Computed values

ZnCd3Te4 (space group P-43m)
functional: bond-order (force field)
atomic volume: 32.3 Å3/atom

face-centered cubic Zr
functional: PBEsol
lattice parameter along the a axis: 4.464 Å

trigonal CaMg2Bi2 (space group P-3m1)
functional: PBEsol
computed band gap: 0.51 eV

Ga3Al2Sb5 (space group Cm), neutral Al-on-Ga antisite (site 3 of 3), 30-atom cell
functional: PBE0@PBE
computed largest energy gap near the Fermi level: 1.816 eV
computed HOMO-LUMO gap: 1.816 eV
measured: Al0.4Ga0.6Sb (alloy, F-43m): band gap 1.16 eV (300 K, cast ingot, p-type 8.6e17 to 2.8e18 cm-3, optical)

cubic Y3TlP4 (space group Pm-3m)
functional: PBEsol
density of electronic states g(E) within roughly 0.4 eV on either side of the Fermi level: 0.286 states/eV per atom

orthorhombic tridymite (SiO2) (space group C2221), (110) face, slab thickness = 8.8 Å
functional: HSE06@PBE
computed Eg (direct): 4.574 eV
measured: bulk SiO2 (P42/mnm): optical gap 8.75 eV (single crystal, 290 K, optical absorption threshold)

orthorhombic TiVSi2 (space group Pmmm), W_V defect, W doping level: 25%
functional: LDA
density of electronic states g(E) within roughly 0.4 eV on either side of the Fermi level: 0.646 states/eV per atom

monoclinic ZrO2
functional: PBEsol
remark: doubtful: it includes the strain energy of another functional's geometry
formation enthalpy: -3.55 eV per atom
measured: formation enthalpy -1097.5 kJ/mol (α, 298 K)

monoclinic HfSiO4 (space group P21)
functional: PW91
remark: doubtful: it includes the strain energy of another functional's geometry
formation enthalpy: -3.12 eV per atom
measured: HfSiO4 (I41/amd): formation enthalpy -2050 kJ/mol, or -3.542 eV/atom (powder, 298 K, drop solution calorimetry)

β-Sn3N4 (space group P63/m), (0001) face, slab thickness = 6.9 Å
functional: HSE06@PBE
computed band gap: 0.80 eV
measured: bulk Sn3N4 (γ, spinel, Fd-3m): band gap 1.55 eV

cubic Co3Au (space group Pm-3m)
functional: PBEsol
density of electronic states g(E) within roughly 0.4 eV on either side of the Fermi level: 1.115 states/eV per atom
spin polarization around the Fermi energy: -74.80 %
G_VRH: 104.4 GPa
E_Hill: 268.6 GPa
highest Γ-point phonon frequency of the simulation cell: 236.5 cm-1
largest on-site spin moment: 1.717 μB

trigonal Al4Te2SeS (space group P3m1), Ge_Al defect (site 2 of 4), 1 of 16 replaced
functional: PBEsol+D3
remark: doubtful
total spin moment per cell: 0.333 μB
largest on-site spin moment: 0.076 μB

orthorhombic Ba2Sn (space group Pnma), (010) face, slab thickness = 11.4 Å
functional: PBE
average nearest-neighbor distance ⟨dNN⟩: 3.475 Å
z_max − z_min of the slab's atomic positions: 9.334 Å
minimum distance between any two atoms: 3.417 Å

tetragonal Ba2IrO4 (space group I4/mmm)
functional: PBE
density of electronic states g(E) within roughly 0.4 eV on either side of the Fermi level: 0.461 states/eV per atom

LaPd2Ge2 (space group I4/mmm), Zr substituting for La, 1 in 5
functional: LAK
density of electronic states g(E) within roughly 0.4 eV on either side of the Fermi level: 0.485 states/eV per atom

chalcopyrite CuInSe2 (space group I-42d), (110) surface, 4.1 Å film
functional: PBE
valence band maximum below the vacuum level: 5.32 eV
measured: CuInSe2 (I-42d): ionisation energy 5.65 eV (single crystal, (011) face, photoelectron spectroscopy)

orthorhombic Pt2Si (space group Pnma), (010) face, slab thickness = 7.3 Å
functional: PBE
remark: doubtful: it includes the strain energy of another functional's geometry
surface energy σ: 1.43 J/m²

monoclinic GeSnO4 (space group P21/c), (001) face, slab thickness = 7.7 Å
functional: HSE06@PBE
computed Eg (direct): 2.799 eV

Nb2STeSe2, sheet
functional: HSE03
remark: doubtful: this k-mesh is coarse for a metal
workfunction: 5.45 eV

In2Ga4P5As (space group P1), Sn substituting for In (next to 1 As and 3 P), 1 in 4
functional: MACE-MPA-0+D3(BJ) (machine-learned potential)
substitutional energy: 0.38 eV

orthorhombic Sb4Se5S (space group Pmn21)
functional: PBE+D3(BJ)
formation enthalpy: -0.28 eV per atom

monoclinic ScAl2In3N6 (space group C2/m)
functional: PET-MAD-S 1.6 (machine-learned potential)
compression modulus: 217 GPa

Ga2Al3P3As2 (space group R3m), (11-20) surface, 7.9 Å film
functional: PBE+D3
remark: doubtful: it includes the strain energy of another functional's geometry
surface energy σ: 0.93 J/m²

rhombohedral ScGaN2 (space group R-3m), neutral V_Ga defect, +1% biaxial strain in the (0001) plane (cubic {111}), 28-atom supercell, referenced to the pure elements
functional: PBE
energy of formation: 5.02 eV

trigonal Au3AgIn (space group P3m1)
functional: PBE+D3(BJ)
density of electronic states g(E) within roughly 0.2 eV on either side of the Fermi level: 0.332 states/eV per atom

orthorhombic NbWSe4 (space group Pmmn), neutral W_Nb defect, cell size N_atoms = 24
functional: PBE+D3(BJ)
remark: doubtful
density of electronic states g(E) within roughly 0.4 eV on either side of the Fermi level: 0.384 states/eV per atom

orthorhombic Ni4GeSi (space group Pmn21)
functional: PET-MAD-S 1.6 (machine-learned potential)
atomic volume: 11.1 Å3/atom

ZrSe2 (space group P-3m1), Sb substituting for Se, under +0.75% of biaxial strain in the (0001) plane, 1 in 18
functional: TASK
remark: doubtful
total spin moment per cell: 0.207 μB
largest on-site spin moment: 0.051 μB

alpha-Ge3N4, Al_Ge defect (site 2 of 2), 1 of 12 replaced
functional: PBEsol
lattice parameter along the a axis: 8.255 Å
lattice parameter c: 5.934 Å
average of the 4 shortest interatomic distances from the doping site: 1.855 Å
lattice volume change on a per-atom basis: 0.323 %

VB, slab model of the (001) surface, approximately 9 Å thick, with Ta on the outermost V sites
functional: PBE
density of electronic states g(E) within roughly 0.2 eV on either side of the Fermi level: 0.375 states/eV per atom

Fe3MnPtNi (space group P4mm)
functional: r2SCAN
magnetic moment: 2.08 Bohr magnetons per atom

ZrBeSi (space group P63/mmc), (11-20) surface, 9.3 Å film
functional: PET-OMat-S (machine-learned potential)
surface energy σ: 2.15 J/m²